1. AlSe [C2/m]: r2SCAN+D3(BJ) enthalpy of formation -0.75 eV/atom
2. BaRh2GeAs [I4mm]: rev-vdW-DF2 DOS near E_F (about ±0.2 eV) 0.458 states/eV per atom, G_H 38.36 GPa, VRH Young's modulus 98.19 GPa, elastic stiffness coefficient c11 144.7 GPa, elastic stiffness coefficient c12 58.69 GPa, elastic stiffness coefficient c13 52.96 GPa
3. Ba3Ca [Pm-3m]: MACE-MPA-0 (machine-learned potential) atomic volume 57.9 Å^3/atom
4. Ca3BAsO3 [P63/mmc]: PBEsol enthalpy of formation -2.46 eV/atom
5. Rh4GaAl3 [P4/mmm]: MACE-MPA-0 (machine-learned potential) elastic stiffness coefficient c44 108.3 GPa, Hill-averaged Poisson ratio 0.297, v_L (polycrystal) 6.167 km/s, v_t (polycrystal) 3.311 km/s, Debye characteristic temperature from elastic data 461.1 K
6. TaFeIr2 [I-4m2]: PET-OMat-S (machine-learned potential) (remark: not the ground state) K_0 197 GPa
7. half-Heusler HfPdSn [F-43m], -1.2% biaxial strain parallel to (111): PBEsol atomic volume 20.4 Å^3/atom; vs lab value: unstrained HfPdSn (F-43m): volume 20.83 Å³/atom (diffraction)
8. RbLiZnF6 [P312], +1.5% axial strain along [0001] at fixed cross-section: r2SCAN average distance from each atom to its closest neighbor 2.000 Å, minimum first-shell coordination distance d_min of Zn 1.887 Å, longest Zn–X distance (X = first-shell neighbor) 1.887 Å
9. ScCuSnS3 [Cmc21]: HSE06 computed band gap 2.01 eV
10. CoAl4 [R-3m]: LAK net spin moment 0.24 μ_B/atom
11. Ag2CdSiSSe3 [Cm], +2% biaxial strain parallel to (001): r2SCAN computed band gap 0.82 eV
12. Ag2AlGaSSe3 [P1]: r2SCANh atomic volume 23.8 Å^3/atom
13. TaPtS3Se [P3m1]: LDA enthalpy of formation -0.49 eV/atom
14. double perovskite Ba2ScNbO6: MACE-MPA-0 (machine-learned potential) enthalpy of formation -3.22 eV/atom
15. Al5N2As3 [R3m], at 3 GPa: r2SCAN (remark: doubtful: two programs disagree under PBEsol) lattice parameter c 45.02 Å
16. Li3NbSe3Te [R3m]: WC computed band gap 2.00 eV
17. Ga2GeSe [I-42d], at 2 GPa: PBEsol (remark: without LO-TO splitting) highest optical phonon frequency at Γ 300 cm^-1
18. Mg3ZnGe4O12 [C2]: r2SCAN atomic volume 10.9 Å^3/atom
19. LuHfTaO6 [P42nm]: DD-r2SCANH computed band gap 5.95 eV
20. Ti3Te2 [I4/mmm], at the lattice parameters of Hf3Te2: HSE06+D3(BJ) DOS near E_F (about ±0.2 eV) 0.578 states/eV per atom
21. PdAuSn4 [P4/mmm]: PBEsol room-temperature resistivity 16.3 μΩ-cm
22. AgInGeTe3S [P1]: GW (G0W0@PBEsol) computed band gap 1.44 eV
23. BaAuH3 [R3m]: r2SCAN enthalpy of formation -0.42 eV/atom
24. delafossite PdCoO2 [R-3m], under uniaxial strain of +1.5% in the [0001] direction: HSE06 computed band gap 0.00 eV; vs lab value: unstrained PdCoO2 (delafossite, R-3m): band gap 0 eV (metallic, no gap)
25. AgCuTl2S4 [I-42m]: r2SCAN G_H 17.39 GPa, VRH Young's modulus 47.52 GPa, elastic stiffness coefficient c11 73.85 GPa, elastic stiffness coefficient c12 53.05 GPa, elastic stiffness coefficient c13 52.41 GPa, elastic stiffness coefficient c33 68.96 GPa
26. NiCuTe [P4/nmm]: MACE-MPA-0 (machine-learned potential) elastic stiffness coefficient c44 18.41 GPa, Hill-averaged Poisson ratio 0.385, v_L (polycrystal) 3.255 km/s, v_t (polycrystal) 1.408 km/s, Debye characteristic temperature from elastic data 187.0 K
27. CdCuTeF [P4/nmm]: PBEsol lowest optical phonon frequency at Γ (imaginary shown as negative) 40.45 cm^-1
28. MgZn5S4Se2 [P3m1]: LDA enthalpy of formation -0.91 eV/atom
29. CaYC4 [Cmmm], under uniaxial strain of +3% in the [001] direction: N12 atomic volume 14.3 Å^3/atom
30. LuInC3N6 [R3]: SCAN+rVV10 (remark: doubtful: the cell isn't fully relaxed) reciprocal of the direction-averaged inverse hole effective mass 1.348 m_0, ΔE_mix vs. R32 Lu2C3N6 and R32 In2C3N6 -0.581 meV per atom
31. Ba2SeH2 [P-3m1], on the lattice of Sr2SeH2: HSE06 computed band gap 2.78 eV
32. Pb5C4Ge [I-4m2], -0.5% biaxial strain parallel to (001): PET-OMat-S (machine-learned potential) lowest optical phonon frequency at Γ (imaginary shown as negative) 32.36 cm^-1